First-principles data

Compound; Symmetry; Case; Functional; Remark; Result; lab value
Y3Mg3RhCuZn; P-6; (10-10) surface, ending in Mg over MgCu; r2SCAN; -; workfunction 3.40 eV; -
Li2ScIO6; R3; N on O's site, site 9b at 0.01 0.38 0.45, in equilibrium with the phases into which the crystal would decompose; r2SCAN with HSE06 band edges; -; E_form (EF at midgap) 5.57 eV; -
CaAgSbTe3; P21/m; Li on Ca's site; HSE06; -; "acceptor ionization energy (0/-1) 0.00 eV; (0/-1) acceptor level below the conduction band 1.22 eV"; -
tetragonal UMn2Ge2 (uranium manganese germanide); I4/mmm, #139; (103) facet, outermost layer Mn, subsurface Ge; r2SCAN; -; workfunction 3.90 eV; -
orthorhombic CaGa2Se4 (calcium gallium selenide); Fddd, #70; point defect Se_i; r2SCAN with HSE06 band edges; -; "zero-phonon energy for electron capture at a centre of charge -1 1.56 eV; relaxation energy for electron capture in charge state -1 0.56 eV; mean phonon energy Eph for capture of an electron by the -1 charge state 16 meV; lower-bound Huang-Rhys factor for capture of an electron by the defect with charge -1 34.1; classical electron capture barrier for charge state -1 0.45 eV; peak photon energy emitted if electron capture by the -1 charge state is radiative 1.00 eV"; -
monoclinic RbZn4(BO3)3; P2/c, #13; point defect Va_Zn, at (0.49, 0.15, 0.12), Wyckoff 4g, synthesis conditions most conducive to this defect; r2SCAN with HSE06 band edges; further charges may be stable; "defect formation energy at the valence band maximum (q = +2) 4.03 eV; defect formation energy at the valence band maximum (q = -1) 4.51 eV; defect formation energy at the valence band maximum (q = -2) 6.98 eV"; -
bixbyite Sc2O3; -; point defect Va_O^×, in the oxygen-rich limit; r2SCAN; -; energy of formation 6.99 eV; -
rhombohedral Fe2Co2Ge (iron cobalt germanide); R-3m, #166; (0001) facet, outermost layer a half layer of Ge, subsurface Co; r2SCAN; -; surface energy per unit area 2.17 J/m^2; -
monoclinic CaWF5 (calcium tungsten fluoride); C2/c, #15; (10-2) facet, outermost layer F, subsurface CaWF3; r2SCAN+U; -; surface relaxation Δz of the outer F atoms (relative to the slab center, outward positive) -0.21 angstrom; -
Mg2HgTe3; Cc; F on Te's site, site 4a at 0.37 0.09 0.12, in the growth that favours it most; r2SCAN+rVV10 with HSE06 band edges; -; E_form (EF at midgap) 1.44 eV; -
monoclinic Ba3Ga10GeO20; C2/m, #12; (100) facet, outermost layer 2 O, subsurface Ba, from the bulk band edges; r2SCAN; -; CBM depth below vacuum 2.16 eV; -
trigonal Li3SmSb2 (lithium samarium antimonide); P-3m1, #164; point defect Va_Sm, in the growth regime where the defect forms most readily; r2SCAN with HSE06 band edges; further charges may be stable; E_form (EF at midgap) 1.45 eV; -
monoclinic LaVOSe2; C2/m, #12; -; r2SCAN; -; average volume per atom 19.4 Å3/atom; volume 19.20 Å³/atom (293 K, diffraction)
Ba2CaTeO6; Fm-3m; N on O's site; r2SCAN with HSE06 band edges; -; "zero-phonon energy for electron capture at a centre of charge 0 2.87 eV; relaxation energy for electron capture in charge state 0 1.17 eV; mean phonon energy Eph for capture of an electron by the 0 charge state 52 meV; lower-bound Huang-Rhys factor for capture of an electron by the defect with charge 0 22.3; classical electron capture barrier for charge state 0 0.62 eV; peak photon energy emitted if electron capture by the 0 charge state is radiative 1.70 eV"; -
C18H20N4NiO6; P-1; (1-10) surface, ending in H (out of H2O) over H, half a plane of C, C, H (out of CH), C, H, C (out of CH), H, half a plane of C, CO, H, HO (out of H2O) and N; r2SCAN+rVV10; -; atom-projected moment m of the Ni atoms closest to the surface 1.66 Bohr magnetons; -
orthorhombic CaPdPt2O6 (calcium palladium platinum oxide); Cmmm, #65; (001) facet, outermost layer a half layer of Pt2O2, subsurface CaPdO4; r2SCAN; -; surface energy per unit area 1.93 J/m^2; -
double perovskite Ca2FeSbO6; -; (10-1) facet, outermost layer 2 O, subsurface O, from the bulk band edges; HSE06; -; ionisation energy 6.88 eV; -
orthorhombic Ca2TiO4 (calcium titanium oxide); Pnma, #62; -; r2SCAN; -; average volume per atom 14.8 Å3/atom; -
trigonal ordered Cd0.5Zn0.5Te; P3m1, #156; point defect Va_Zn; r2SCAN+rVV10 with HSE06 band edges; -; "unpaired-spin count for q = 0 0.00; unpaired-spin count for q = -1 1; unpaired-spin count for q = -2 0.00"; -
HfO2; -; Sn migration by the interstitial mechanism, monoclinic, charge +4; RPA+ on HSE06's orbitals; this method missed its lab check; E_mig (within the (-1 0 2) plane) 2.66 eV; -
CuGaS1.5Se0.5; I-42d, #122; random-alloy phase; r2SCAN; -; average volume per atom 19.4 Å3/atom; -
Al5C3N; P63mc; (10-10) surface, ending in Al3CN over Al4C4; r2SCAN; -; surface energy per unit area 1.64 J/m^2; -
orthorhombic Ba3SiI2; Fddd, #70; (010) facet, outermost layer Ba, subsurface BaSiI2; r2SCAN+rVV10; -; surface energy per unit area 0.37 J/m^2; -
monoclinic SiAs; -; point defect Ge_As, 4i Wyckoff site with reduced coordinates (0.33, 0, 0.33); r2SCAN+rVV10 with HSE06 band edges; -; "zero-phonon energy for electron capture at a centre of charge 0 1.25 eV; relaxation energy for electron capture in charge state 0 0.29 eV; mean phonon energy Eph for capture of an electron by the 0 charge state 29 meV; lower-bound Huang-Rhys factor for capture of an electron by the defect with charge 0 10.0; classical electron capture barrier for charge state 0 0.81 eV; peak photon energy emitted if electron capture by the 0 charge state is radiative 0.96 eV"; -